Simulation summary

HSE06 run on rutile (titanium(IV) oxide) finished: computed smallest direct gap = 3.380 eV [lab value: smallest direct gap = 3.2 eV (rutile)]
HSE06 run on Rb₂PdN₂O₄Cl₂ [Cmce, #64] finished: computed smallest direct gap = 3.639 eV
PBEsol run on FrNa₂SbS₄ (100) [I4̄2m, #121], 3.7 Å film finished: computed smallest direct gap = 2.254 eV
r²SCAN run on barium zinc phosphide (BaZnP) [C2/m, #12], (100) surface plane, 11.4 Å film finished: computed smallest direct gap = 0.762 eV
HSE12 run on SbTeBr [P3m1, #156], atomically thin sheet, 2 layers finished: computed smallest direct gap = 1.364 eV, hole mass (harmonic mean over directions) = 0.839 m_e
TASK run on Cd2STe [Pmn21] finished: computed smallest direct gap = 1.692 eV
HSE06+D3 run on gallium selenide (Ga₂Se₅) [C2/m, #12], atomically thin sheet, 2 layers finished: computed smallest direct gap = 2.460 eV
HSEsol run on SrGeF, thin film exposing the (112̄0) face, about 8 Å thick (on the ordered crystal's own axes) finished: computed smallest direct gap = 0.706 eV
HSEsol+SOC run on stannite-type Cu₂HgGeTe₄ (100), 15.3 Å film finished: computed smallest direct gap = 0.541 eV
N12 run on discandium trisulfide (010) [C2/c, #15], 5.4 Å film finished: computed smallest direct gap = 1.850 eV [lab value: bulk Sc2S3 (Fddd): band gap = 2.53 eV (powder, diffuse reflection spectroscopy)]
sX-LDA run on TlCl [Fm-3m] finished: computed smallest direct gap = 2.785 eV [lab value: TlCl (CsCl structure, Pm-3m): smallest direct gap = 3.41 eV (4.2 K, X6+ to X6-)]
HSE06 run on AcSCl (110) [F4̄3m, #216], 22.1 Å film finished: computed smallest direct gap = 4.178 eV
HSE06 run on MgZn3O4 [Cmcm], (010) surface, 7.8 Å film finished: computed smallest direct gap = 0.878 eV [lab value: Mg0.25Zn0.75O (alloy, wurtzite, P63mc): band gap = 3.8 eV (film, 300 K, optical absorption)]
HSE06 run on strontium silver telluride (SrAg₂Te₂) [C2/c, #15] finished: computed smallest direct gap = 1.819 eV
r2SCAN+rVV10 run on Cd₃Zn₂Se₂Te₃ (100) [Imm2, #44], 6.5 Å film finished: computed smallest direct gap = 1.655 eV
vdW-DF-cx run on indium vanadium oxide (In₂V₂O₇) [C2/m, #12], (110) surface plane, 10.3 Å film finished: computed smallest direct gap = 1.022 eV
HSE06 run on Ba₂HgSbBi (100) [Cmc2₁, #36], 4.9 Å film finished: computed smallest direct gap = 1.379 eV
HSE06+D3 run on TeSe₂ [R3̄m, #166] finished: computed smallest direct gap = 0.621 eV
r²SCAN run on ordered Li₃As₀.₅Sb₀.₅ (112̄0) [P6̄m2, #187], 9.0 Å film finished: computed smallest direct gap = 1.129 eV
HSE06 run on LaInOSe₂ (100) [P4/nmm, #129], 4.1 Å film finished: computed smallest direct gap = 2.719 eV
HSE06 run on rubidium mercury tin iodide (Rb₂Hg₂SnI₄) [I4/mmm, #139], (101) surface plane, 18.8 Å film finished: computed smallest direct gap = 0.962 eV
PBEsol run on calcium lanthanum thorium nitride (CaLa₂ThN₄) [I4/mmm, #139], (100) surface plane, 10.2 Å film finished: computed smallest direct gap = 0.962 eV
HSE06+D3 run on tin tungsten molybdenum sulfide (Sn₂WMo₂S₁₀) [Cm, #8], atomically thin sheet, 1 layer finished: computed smallest direct gap = 0.998 eV
HISS run on ZnInAsSe (112̄0) [R3m, #160], 8.3 Å film finished: computed smallest direct gap = 2.334 eV